Calculations on Ba3In2O5Cl2 (I4/mmm) with PBE yield a ΔH_f of -2.21 eV/atom.
With r²SCAN, we obtain for LaCsS2 (R-3m) a crystal density of 4.24 g/cc, an energy above the lowest-energy combination of other phases of -145 meV per atom and a cohesive energy of 4.81 eV/atom.
With r²SCAN, we obtain for Be2Ni2ZrSi (P-62m) a ΔH_f of -0.53 eV/atom.
Calculations on cubic double perovskite MoFeBa2O6 with r²SCAN yield a crystal density of 6.61 g/cc, an energy above the lowest-energy combination of other phases of -14 meV per atom, a cohesive energy of 5.72 eV/atom and a total DOS at the Fermi energy of 0.18 per eV per atom.
Calculations on LaNiAs (I41md) with r²SCAN yield a crystal density of 7.34 g/cc, a cohesive energy of 4.99 eV/atom and a total DOS at the Fermi energy of 0.513 per eV per atom.
With r2SCAN+rVV10, we obtain for BaAgTeF (P4/nmm) a net magnetic moment μ of 0.00 μB per atom.
Calculations on SrNiH2O (P4/mmm) with r²SCAN yield a calculated band gap of 1.13 eV.
Calculations on CuGdBaSe3 (Cmcm) with r2SCAN+rVV10 yield a maximum atomic magnetic moment μ_max of 6.97 Bohr magnetons, a saturation magnetization of 0.00 T and a FM stabilisation energy against the most favourable competing order of -1 meV per magnetic atom.
Calculations on Rb2Co4O7 (C2) with r2SCAN+U yield a maximum atomic magnetic moment μ_max of 2.69 Bohr magnetons, a saturation magnetization of 0.00 T and a FM stabilisation energy against the most favourable competing order of -280 meV per magnetic atom.
With r2SCAN+rVV10, we obtain for AlMnSb2O6 (P-1) a maximum atomic magnetic moment μ_max of 3.20 Bohr magnetons, a saturation magnetization of 0.00 T and a FM stabilisation energy against the most favourable competing order of -11.4 meV per magnetic atom.
Calculations on MgYAgTe3 (R3m) with HSE06 yield a calculated minimum direct band gap of 2.50 eV.
With r2SCAN+rVV10, we obtain for MoOCl (P2_1/m) a net magnetic moment μ of 0.33 μB per atom.
Calculations on NiSc7I12 (R-3) with r2SCAN+rVV10 yield an atomic volume of 32.0 Å3/atom.
With r²SCAN, we obtain for Fe5N4 (R3m) a maximum atomic magnetic moment μ_max of 3.38 Bohr magnetons and a saturation magnetization of 0.00 T.
Calculations on AlZnLi3S4 (P2_1) with r2SCANh yield a ΔH_f of -1.38 eV/atom.
Calculations on PCl8Br (P1) with r2SCAN+D4 yield an atomic volume of 31.8 Å3/atom.
Calculations on naldrettite (Pd2Sb) with r²SCAN yield an atomic volume of 17.6 Å3/atom.
With r2SCANh, we obtain for InTlS2 (Cm) a calculated band gap of 2.69 eV. Experiment gives InTlS2 (monoclinic layered, C2/c) a band gap of 2.23 eV (300 K, optical measurements).
With r2SCAN+U, we obtain for MnCs3SiO5 (Pmc2_1) a maximum atomic magnetic moment μ_max of 3.11 Bohr magnetons, a saturation magnetization of 0.00 T and a FM stabilisation energy against the most favourable competing order of -79 meV per magnetic atom.
Calculations on Al3BC (P63/mmc) with PBE yield a ΔH_f of -0.10 eV/atom.
Calculations on Ni6La6P17 (I-43m) with r²SCAN yield a net magnetic moment μ of 0.00 μB per atom.
With PBE, we obtain for Cs4Au3Br (Im-3m) a ΔH_f of -0.68 eV/atom.
With r²SCAN, we obtain for Mn6GeSbO12 (R3) a ΔH_f of -1.90 eV/atom.
With mBJ, we obtain for CuGe4P3 (P222_1) a calculated difference between the lowest direct gap and the fundamental band gap in mBJ of 0.00 eV.